Calculated properties

| crystal | symmetry | case | method | remark | result | measured |
|---|---|---|---|---|---|---|
| W₅Ta₇ | Cmmm, no. 65 | - | r2SCAN | - | unit-cell parameter a 6.478 Å; b 19.56 Å; cell length c 3.222 Å | - |
| Pd₃Te₂ | Cmcm, no. 63 | Pt(Pd) defect (9-fold site), with 8.33% platinum | r2SCAN | - | unit-cell parameter a 3.899 Å; b 12.77 Å; cell length c 7.972 Å; mean distance between the dopant and its 9 nearest neighbours 2.859 Å; ΔV_atom/V_atom 0.071 % | - |
| Al₉NbTa₂ | I4/mmm, no. 139 | - | r2SCAN | - | unit-cell parameter a 3.835 Å; cell length c 25.58 Å | - |
| Co₃Fe₅B₄ | Amm2, no. 38 | - | PBEsol | - | unit-cell parameter a 6.976 Å; b 4.144 Å; cell length c 7.090 Å | - |
| CuGeAsTe | R3m, no. 160 | - | r2SCAN | - | unit-cell parameter a 4.112 Å; cell length c 20.12 Å | - |
| Sr2NiTaO6 | I4/m | La substituting for Sr, 1 in 8 | r2SCAN | - | unit-cell parameter a 5.464 Å; cell length c 8.112 Å; mean distance between the dopant and its 12 nearest neighbours 2.736 Å; ΔV_atom/V_atom 1.013 % | - |
| D022 Pd₃Ta | - | Ag(Pd) defect (site 2 of 2), 1-in-27 replacement | r2SCAN | - | unit-cell parameter a 3.889 Å; cell length c 8.058 Å; mean distance between the dopant and its 12 nearest neighbours 2.802 Å; ΔV_atom/V_atom 0.377 % | - |
| Y4ScSe4 | I4/m | Zr substituting for Y, 1 in 16 | r2SCAN | - | unit-cell parameter a 8.814 Å; cell length c 5.698 Å; mean distance between the dopant and its 5 nearest neighbours 2.920 Å; ΔV_atom/V_atom -0.669 % | - |
| KTaO3 | Pm-3m | Na substituting for K, 1 in 8 | r2SCAN | - | unit-cell parameter a 3.984 Å; mean distance between the dopant and its 12 nearest neighbours 2.798 Å; ΔV_atom/V_atom -0.429 % | - |
| In₄Mg₇Ca₃ | P1̄, no. 2 | Y(Ca) defect (18-fold site), 1-in-6 replacement | r2SCAN | - | unit-cell parameter a 4.778 Å; b 8.899 Å; cell length c 9.279 Å; mean distance between the dopant and its 18 nearest neighbours 3.737 Å; ΔV_atom/V_atom -1.500 % | - |
| CuSiO₃ | Pmma, no. 51 | Sn(Si) defect, with 25% tin | r2SCAN+rVV10 | not the ground state | unit-cell parameter a 8.215 Å; b 2.915 Å; cell length c 4.814 Å; mean distance between the dopant and its 4 nearest neighbours 1.930 Å; ΔV_atom/V_atom 2.899 % | - |
| NbPt2 | Immm | - | r2SCAN | - | unit-cell parameter a 2.806 Å; b 3.971 Å; cell length c 8.519 Å | a = 2.801, b = 3.951, c = 8.459 Å (diffraction, on the paper's own axes) |
| AlPtCoTi | R3m, no. 160 | Au(Pt) defect, 1-in-8 replacement | PBEsol | - | unit-cell parameter a 4.265 Å; cell length c 10.44 Å; mean distance between the dopant and its 8 nearest neighbours 2.637 Å; ΔV_atom/V_atom 0.620 % | - |
| Y₂La₂Ge₂O | I4/mmm, no. 139 | N(O) defect, 1-in-5 replacement | r2SCAN | - | unit-cell parameter a 4.585 Å; cell length c 16.33 Å; mean distance between the dopant and its 4 nearest neighbours 2.281 Å; ΔV_atom/V_atom 0.377 % | - |
| Ga₂Rh₄Mg₅ | P1̄, no. 2 | - | r2SCAN | - | unit-cell parameter a 3.004 Å; b 7.940 Å; cell length c 8.467 Å; density 6.311 g/cm3; nearest-neighbor distance averaged over all atoms 2.569 Å; min. internuclear distance 2.478 Å | - |
| Ni₆PtCr | Fmmm, no. 69 | - | r2SCAN | - | unit-cell parameter a 5.087 Å; b 7.082 Å; cell length c 10.31 Å; density 10.71 g/cm3; nearest-neighbor distance averaged over all atoms 2.460 Å; mean Cr–neighbor distance (12 nearest neighbors) 2.576 Å | - |
| kesterite SnZnCu₂S₄ | - | Sc(Cu) defect (site 1 of 2), 1-in-8 replacement | r2SCAN | - | unit-cell parameter a 5.496 Å; cell length c 10.90 Å; mean distance between the dopant and its 4 nearest neighbours 2.461 Å; ΔV_atom/V_atom 3.899 % | - |
| L21 SnCuNi₂ | - | - | r2SCAN | - | unit-cell parameter a 5.922 Å; density 9.583 g/cm3; nearest-neighbor distance averaged over all atoms 2.564 Å; mean Ni–neighbor distance (8 nearest neighbors) 2.564 Å | a = 5.934 Å (D0_3) |
| Co₂RhMgC | Pmmm, no. 47 | - | r2SCAN | - | unit-cell parameter a 3.805 Å; b 3.807 Å; cell length c 4.017 Å | - |
| PtS₂ | C2/m, no. 12 | - | HSE06+D3 | - | unit-cell parameter a 6.103 Å; b 3.524 Å; cell length c 10.89 Å; density 7.481 g/cm3; nearest-neighbor distance averaged over all atoms 2.369 Å; mean S–neighbor distance (3 nearest neighbors) 2.370 Å | PtS2 (P-3m1): density 7.66 g/cm³ (298 K) |
| BiAgSr | F4̄3m, no. 216 | - | r2SCAN | - | unit-cell parameter a 7.157 Å; density 7.327 g/cm3; nearest-neighbor distance averaged over all atoms 3.099 Å; mean Ag–neighbor distance (8 nearest neighbors) 3.099 Å | - |
| KRb₄H₅ | R3̄m, no. 166 | Ba(Rb) defect (site 2 of 2), 1-in-12 replacement | r2SCAN | - | unit-cell parameter a 4.203 Å; cell length c 51.26 Å; mean distance between the dopant and its 6 nearest neighbours 2.766 Å; ΔV_atom/V_atom 0.106 % | - |
| Sb₂Se₂Te | R3̄m, no. 166 | Mg(Sb) defect, 1-in-14 replacement | rVV10 | - | unit-cell parameter a 4.196 Å; cell length c 29.36 Å; mean distance between the dopant and its 6 nearest neighbours 2.942 Å; ΔV_atom/V_atom -1.500 % | - |
| Mo₂WTiSi₈ | P4/mmm, no. 123 | Ag(Mo) defect, 1-in-8 replacement | r2SCAN | - | unit-cell parameter a 3.215 Å; cell length c 15.85 Å; mean distance between the dopant and its 10 nearest neighbours 2.714 Å; ΔV_atom/V_atom 0.984 % | - |